Computed values

Formula  Space group  Theory  Volume [Å³/atom]  measured
Tm3P2  P-3m1, no. 164  r2SCAN+rVV10  24.0  -
CuCdAlTe3  C222_1, no. 20  r2SCAN+rVV10  29.4  -
NaInSb  C2/m, no. 12  r2SCAN  31.9  -
Pb31BiSe32  Pm-3m  r2SCAN+rVV10  29.0  -
CeNp3O8  Cmmm  r2SCAN  13.3  -
Ta2As4O15  P21  r2SCAN  15.3  -
ScIr2Ga7  I4/mmm, no. 139  r2SCAN  17.0  -
Ag2ZnSiS4  Pc, no. 7  r2SCAN  20.8  -
Zn15SnGe16As8P24  P1  r2SCANh  20.7  -
ScTe7S16  R-3m, no. 166  HSE06+D3  22.9  -
Bi4TeS2  R-3m, no. 166  rev-vdW-DF2  30.4  -
ZrPdSn  F-43m, no. 216  vdW-DF3-opt2  21.3  volume = 21.05 Å³/atom (diffraction)
TiTa2N  P4/nmm, no. 129  r2SCAN  14.1  -
Mn3(BO3)2 (manganese orthoborate)  Pnnm, no. 58  r2SCAN+U  10.5  volume = 10.35 Å³/atom (diffraction)
BiGa35Se36  P3m1, no. 156  HSE06+D3  24.0  -
La4YTe7  C2/m, no. 12  r2SCAN+rVV10  35.5  -